Simulation summary

SCAN gives hexagonal Zn2PH [P-6m2, hexagonal] (at 6 GPa) a calculated band gap of 0.00 eV.
PW91 predicts that AgNbS3 [R3c] has a calculated band gap of 0.26 eV.
PBEsol gives a 2D sheet of VOCl (-2.4% biaxial strain in its plane) a calculated band gap of 0.00 eV.
HSEsol predicts that wurtzite MgTe (-1.2% biaxial strain in the (0001) plane) has a calculated band gap of 3.18 eV. When unstrained MgTe (β, wurtzite, P63mc) is measured, the band gap is 3.49 eV (direct).
HSE06@PBE predicts that hexagonal GaS [P63mc, hexagonal] (+2.25% shear strain between [1-100] and [11-20]) has a calculated band gap of 2.14 eV. Experiment gives unstrained GaS (phase not stated) a band gap of 2.53 eV (single crystal, 298 K, indirect).
PBE0@PBE gives tetragonal LaYAl2O6 [P4/mmm, tetragonal] (at 20 GPa) a calculated band gap of 5.72 eV.
HSE06@PBE gives tetragonal Ag2ZnGeS4 [I-4, tetragonal] (-0.75% biaxial strain in the (001) plane) a calculated band gap of 2.09 eV. As measured, unstrained Ag2ZnGeS4 (phase not stated) has a band gap of 2.5 eV (powder).
HSE06 predicts that rhombohedral ordered AlP0.5Sb0.5 [R3m, rhombohedral] has a calculated band gap of 1.11 eV.
PBE predicts that orthorhombic MoAg [Cmmm, orthorhombic] (+3% uniaxial strain along [100], other dimensions held) has a calculated band gap of 0.00 eV.
PBEsol predicts that Pd6InBBi [P-6] has a calculated band gap of 0.00 eV.
HSE06@PBE predicts that rhombohedral LuAlO3 [R3c, rhombohedral] has a calculated band gap of 6.98 eV.
PBE predicts that monoclinic HfVNb2N4 [P2/m, monoclinic] (-1.6% biaxial strain in the (100) plane) has a calculated band gap of 0.00 eV.
HSE06@PBE predicts that a 2D sheet of GeSb2SeTe3 (+2% biaxial strain in its plane) has a calculated band gap of 0.98 eV.
HSE06@PBE gives hexagonal BP [P-6m2, hexagonal] (+2% biaxial strain in the (0001) plane, other dimensions held) a calculated band gap of 1.11 eV. Measurements on unstrained BP (zinc blende, F-43m) find a band gap of 2.0 eV.
PBE gives a 2D sheet of As2Sb2S3Te2Se a calculated band gap of 0.70 eV.
GW (G₀W₀@PBE) gives HfZrO4 [P-4m2] (+2.25% shear strain between [001] and [110]) a calculated band gap of 5.90 eV.
GW (G₀W₀@PBE) gives rutile (TiO2) (+2% uniaxial strain along [001], other dimensions held) a calculated band gap of 3.04 eV. In the lab, unstrained TiO2 (rutile, P42/mnm) shows a band gap of 3.0 eV.
vdW-DF-cx predicts that trigonal Hf2ZrVTe8 [P-3m1, trigonal] has a calculated band gap of 0.00 eV.
PBEsol predicts that trigonal Cd2HgS2Se [P3m1, trigonal] (+1.6% biaxial strain in the (0001) plane) has a calculated band gap of 0.00 eV.
HSE06@PBE gives monoclinic SrAg4PbO4 [C2, monoclinic] a calculated band gap of 2.92 eV.
HSE06 predicts that Mg2Pd3O8 [P63mc] has a calculated band gap of 2.51 eV.
HSE06@PBE gives MgCd4O5 [I-4] a calculated band gap of 1.56 eV.
PBEsol predicts that monoclinic Ga3AsSb2 [Cc, monoclinic] (Cc order) (remark: doubtful: the gap is so narrow that the bands may be crossed or inverted) has a calculated band gap of 0.09 eV.
PBEsol predicts that monoclinic YSc2AlN4 [C2, monoclinic] (+0.75% biaxial strain in the (100) plane) has a calculated band gap of 0.26 eV.
LDA gives SnSi4C5 [R3m] (+1.5% uniaxial strain along [11-20]) a calculated band gap of 1.12 eV.
LDA gives monoclinic BaSrTe2O6 [Pm, monoclinic] (+3% biaxial strain in the (001) plane, other dimensions held) a calculated band gap of 2.27 eV.
GW (G₀W₀@LDA) gives WS2 [P63/mmc] (+2.4% biaxial strain in the (0001) plane, other dimensions held) a calculated band gap of 1.26 eV. Experiment gives unstrained WS2 (2H, P63/mmc) a band gap of 1.35 eV (bulk).
LDA predicts that orthorhombic AsNbO4 [Pmn21, orthorhombic] (+1.2% uniaxial strain along [001]) has a calculated band gap of 2.46 eV.
vdW-DF2 predicts that monoclinic CoAuSb4 [C2/m, monoclinic] (on the lattice of CoAuBi4) has a calculated band gap of 0.00 eV.
HSE06@PBE predicts that trigonal GaAl2N3 [P-3m1, trigonal] (+3.6% biaxial strain in the (10-10) plane, other dimensions held) has a calculated band gap of 3.27 eV. Measurements on GaAl2N3 (alloy, P63mc) find a band gap of 4.87 eV (film, optical transmittance and reflectance).
PBE0 predicts that cubic BaTiO3 [Pm-3m, cubic] (+1% uniaxial strain along [110], other dimensions held) has a calculated band gap of 3.82 eV. Experimentally, unstrained BaTiO3 (Pm-3m) has a band gap of 3.41 eV (thermal gap from high-temperature equilibrium conductivity (above 600 C), conductivity minimum vs PO2).
r²SCAN predicts that trigonal MgZnAsF [P3m1, trigonal] (at 6 GPa) has a calculated band gap of 1.01 eV.